Within r2SCAN, Sr5Ni2Sn [I4/mcm, #140] is found to have an average volume per atom of 33 A^3/atom.
La2Pt5Al3 [Ibam, #72] was studied in the learned potential PET-MAD, at its own relaxed structure and not DFT's, where its volume V after geometry optimisation with a machine-learned force field equals 19.29 A^3/atom, its formation energy from a machine learning potential at its own optimized geometries equals -1.158 eV atom⁻¹ and its energy relative to competing phases from a machine-learning potential at its own optimized geometries equals 60 meV/atom.
As measured, Bi2O3 (P21/c) has a cohesive energy of 3.61 eV per atom (heats of formation). As measured, Bi2O3 (α (bismite), P21/c) has a density of 9.371 g/cm³ (X-ray). Within PBE, Bi2O3 [C2/c] is found to have a density of 8.87 g/cc, a signed distance to the hull of all other phases (positive above) of 40 meV/atom and a cohesive energy of 4.04 eV atom⁻¹.
Ra2BiTe [C2/m, #12] was studied in r²SCAN+rVV10, where its average volume per atom equals 46 A^3/atom.
KNbO2 [Cm, #8] was studied in HSE06, where its theoretical minimum direct band gap equals 2.02 eV.
TiTaS4 [C2/m, #12] was studied in r²SCAN+rVV10, where its total magnetic moment per atom equals 0.0 μB per atom.
Rb2LiAgCl4 [I-42d, #122] was studied in HSE06, where its theoretical minimum direct band gap equals 4.99 eV.
Within r2SCAN, Th6GaGe2 [I4/mcm, #140] is found to have an average volume per atom of 28 A^3/atom.
In experiments on La2CoO4 (Cmce), the ordered moment is 2.9 μB (for Co). orthorhombic La2CoO4 was studied in r²SCAN+U+rVV10, where its maximum local magnetic moment equals 2.47 Bohr magnetons, its saturation magnetisation μ_0M_s equals 0.00 T and its magnetic energy difference ΔE = E_other − EFM (lowest-energy other order) equals -85 meV per magnetic atom.
As measured, NaNiO2 (C2/m) has an ordered moment of 1 μB (monoclinic Jahn-Teller distorted layered structure, powder, for Ni, neutron diffraction). monoclinic NaNiO2 was studied in r²SCAN+U, where its maximum local magnetic moment equals 0.99 Bohr magnetons, its saturation magnetisation μ_0M_s equals 0.00 T and its magnetic energy difference ΔE = E_other − EFM (lowest-energy other order) equals -4 meV per magnetic atom.
Within r2SCAN, RhPtAl2 [Fm-3m, #225] is found to have a total magnetic moment per atom of 0.0 μB per atom.
Na4FeOF4 [P21/m, #11] was studied in r²SCAN+U, where its enthalpy of formation equals -2.6 eV atom⁻¹.
B20 RhGe [P213] was studied in r2SCAN, where its total magnetic moment per atom equals 0.0 μB per atom.
cubic CsFeO2 was studied in PBE, where its average volume per atom equals 19 A^3/atom.
Within LDA, Sc3Pt3AlSi2 [P-62m, #189] (compare: mixture) is found to have a theoretical Kohn–Sham gap in the local-density approximation (LDA) of 0.00 eV.
Within HSE06, Na2AuSb [Cmcm, #63] is found to have a theoretical band-gap energy of 0.7 eV.